Simulation summary

hexagonal Ca3GeO5 (space group P63mc) was studied in DFT-r2SCAN, where its enthalpy of formation equals -2.9 eV/atom.

triclinic SbAsP2Se6 (space group P1) was studied in DFT-HSE06, where its computed smallest valence-to-conduction band separation at the same k-point equals 1.53 eV.

Within DFT-r2SCAN, Ni11Be9 (space group C2/m) is found to have a magnetic moment of 0.0 Bohr magnetons per atom.

trigonal Eu3(PO4)2 (space group P-3m1) was studied in r2SCAN+rVV10, where its site magnetic moment (max.) equals 6.82 μB, its net magnetization equals 1.41 T and its magnetic energy difference ΔE = E_other − EFM (lowest-energy other order) equals 3 meV per magnetic atom.

Within DFT-PBE, monoclinic VBO3 (space group C2/c) is found to have a V/N of 9 Å^3/atom. Measurements on VBO3 (R-3c) find a volume of 8.64 Å³/atom (diffraction).

orthorhombic Mn2OCl2 (space group Fdd2) was studied in a study of an altermagnet's splitting in HSE06 (with r2SCAN's k-mesh correction) (remark: from a coarse k-mesh), where its mean AM spin splitting at the HSE06 level equals 0.096 eV.

cubic Li2CuP (space group F-43m) was studied in DFT-r2SCAN, where its magnetic moment equals 0.0 Bohr magnetons per atom.

orthorhombic Lu2CrFeSi4 (space group Amm2) (spin polarisation off) was studied in DFT-r2SCAN, where its bulk modulus B0 equals 126 GPa.

Within r2SCAN+U, monoclinic Rb2FeO3 (space group C2/c) is found to have a site magnetic moment (max.) of 3.14 μB, a net magnetization of 0.00 T and a magnetic energy difference ΔE = E_other − EFM (lowest-energy other order) of -61 meV per magnetic atom.

Within DFT-PBE, tetragonal Ti5PtBi2 (space group I4/mcm) is found to have a site magnetic moment (max.) of 0.13 μB, a net magnetization of 0.06 T, a magnitude of the spin polarisation P at the Fermi energy of 6 % and a magnetic energy difference ΔE = E_other − EFM (lowest-energy other order) of 1 meV per magnetic atom.

cubic Gd4AuBi3 (space group Pm-3m) was studied in DFT-r2SCAN, where its V/N equals 31 Å^3/atom.

Within r2SCAN+U, monoclinic KFeGeO4 (space group Cc) is found to have a V/N of 16 Å^3/atom.

Within DFT-r2SCAN, Heusler Co2ZrAl is found to have a shear modulus G of 98.4 GPa and a modulus of elasticity of 242 GPa.

monoclinic BeCrF4 (space group C2/c) was studied in r2SCANh, where its site magnetic moment (max.) equals 3.06 μB, its net magnetization equals 0.57 T and its magnetic energy difference ΔE = E_other − EFM (lowest-energy other order) equals 0.0 meV per magnetic atom.

Within PBE+U, orthorhombic Ba2MnFeO5 (space group Aem2) is found to have a V/N of 15 Å^3/atom.

orthorhombic NaCuHfSe3 (space group Pnma) was studied in r2SCAN+rVV10, where its mass per unit volume equals 6.41 g/cm^3, its signed distance to the hull of all other phases (positive above) equals -20 meV per atom and its cohesive energy of the solid equals 4.57 eV/atom.

Within DFT-r2SCAN, monoclinic CdB2O4 (space group Pc) is found to have a mass per unit volume of 5.04 g/cm^3 and a cohesive energy of the solid of 5.73 eV/atom.

VTe2 (space group C2/m) (double counting: fixed, kelvin: 600) was studied in PBEsol+DMFT at 600 K with a fixed double counting, paramagnetic, where its computed paramagnetic-phase band gap from dynamical mean-field theory equals 0.0 eV, its DMFT mass enhancement equals 2.2, its DMFT-calculated electronic heat capacity coefficient per f.u. equals 18.8 mJ/(mol K²), its DMFT long-time local moment along one axis in the paramagnetic state, maximum over sites equals 1.1 μB and its largest unscreened (instantaneous) local moment along one axis within DMFT equals 2.18 μB.

orthorhombic CrVO3 (space group Ibca) was studied in r2SCAN+U, where its V/N equals 10 Å^3/atom.

Within PET-MAD corrected by r2SCAN, by heating in classical dynamics, TlTaWO6 (space group Ima2) is found to have a transition temperature Ttr for the first symmetry change of the mean structure (MD, DFT-corrected interatomic potential) of 788 K.

Fe2CrO4F2 (space group P42/mnm) was studied in r2SCAN+rVV10, where its V/N equals 10 Å^3/atom.

monoclinic LiScSe2 (space group P2/m) was studied in r2SCAN+rVV10, where its V/N equals 20 Å^3/atom.

cubic Mg3CrSe4 (space group Pm-3m) was studied in DFT-r2SCAN, where its V/N equals 20 Å^3/atom.

Within DFT-r2SCAN, tetragonal Sr2NiNbO6 (space group I4/mcm) is found to have an enthalpy of formation of -2.7 eV/atom.